r2SCAN+D3(BJ) run on C4H21NO6 (space group P21/m), at a pressure of 1 GPa finished: D_calc = 1.296 g/cm^3, nearest-neighbor distance averaged over all atoms = 1.030 Å, shortest O–neighbor distance in the first coordination shell = 0.984 Å, longest O–X distance (X = first-shell neighbor) = 1.034 Å
PBEsol run on thortveitite-type indium disilicate, +0.8% uniaxial deformation along [001] finished: theoretical minimum vertical band gap = 2.844 eV
HSE06+D3 run on C52H32N6 (space group P-1), at a pressure of 1 GPa finished: a = 8.152 Å, lattice parameter b = 8.482 Å, length of lattice vector c = 14.31 Å, D_calc = 1.424 g/cm^3, nearest-neighbor distance averaged over all atoms = 1.161 Å, shortest C–neighbor distance in the first coordination shell = 1.077 Å [experimental value: C52H32N6 (P-1): a = 8.654, b = 8.868, c = 14.316 Å (single crystal, 295 K, single-crystal X-ray diffraction, on the paper's own axes)]
r2SCAN+D3(BJ) run on AsSe (space group P21/c), +1% uniaxial strain along [010] finished: a = 6.731 Å, lattice parameter b = 13.99 Å, length of lattice vector c = 9.973 Å, D_calc = 4.746 g/cm^3, nearest-neighbor distance averaged over all atoms = 2.386 Å, shortest As–neighbor distance in the first coordination shell = 2.380 Å [experimental value: AsSe (P21/c): a = 6.73 Å (single crystal, single-crystal X-ray diffraction, on the paper's own axes); unstrained AsSe (monoclinic, P21/c): density = 4.811 g/cm³]
PET-OMAD-S (machine-learned potential) run on La4NiO8 (space group Cmmm) finished: volume = 14 Å^3/atom
SevenNet-l3i5 (machine-learned potential) run on Ca2ZnSn2 (space group C2/m) finished: incompressibility = 40 GPa
CHGNet 0.3.0+D3(BJ) (machine-learned potential) run on gallium antimonate (space group C2/m) finished: softest optical mode frequency at q = 0 (negative if unstable) = 70.24 1/cm
PET-OMat-S (machine-learned potential) run on NbAu7 (space group Fm-3m) finished: VRH shear modulus G = 16.19 GPa, Hill-averaged Young's modulus = 46.82 GPa, second-order elastic constant C11 = 164.7 GPa, second-order elastic constant C12 = 133.6 GPa, second-order elastic constant C44 = 16.64 GPa, ν_VRH = 0.446
SevenNet-0 (machine-learned potential) run on CdIrF6 (space group R-3) finished: heat of formation = -1.7 eV atom⁻¹
MACE-MPA-0 (machine-learned potential) run on Cr2CdC (space group R3m) finished: softest optical mode frequency at q = 0 (negative if unstable) = 73.84 1/cm
PBEsol run on Na2MnSnO4 (space group P2/m), ferromagnetic (010) planes stacked antiferromagnetically finished: net magnetization = 0.0 μB per atom
r²SCAN run on Cs2NaScCl6 double perovskite (space group Fm-3m), -1% biaxial strain in the (001) plane finished: E(ε) − E(0) = 0.949 meV per atom, mean biaxial stress (tension positive) = -0.539 GPa
PET-OMat-S (machine-learned potential) run on Zr4Ni5Ag3Sn4 (space group P-43m) finished: heat of formation = -0.3 eV atom⁻¹
HSE06 run on ordered In0.75Al0.25P0.5Sb0.5 (space group P-4m2) finished: theoretical minimum vertical band gap = 0.815 eV
BEEF-vdW run on Co7Au (space group Fm-3m) finished: heat of formation = 0.2 eV atom⁻¹
PBEsol run on MnCo3 (space group P63/mmc), +1% biaxial strain in the (0001) plane finished: a = 4.913 Å, length of lattice vector c = 3.874 Å, D_calc = 9.506 g/cm^3, nearest-neighbor distance averaged over all atoms = 2.396 Å, shortest Mn–neighbor distance in the first coordination shell = 2.396 Å, longest Mn–X distance (X = first-shell neighbor) = 2.456 Å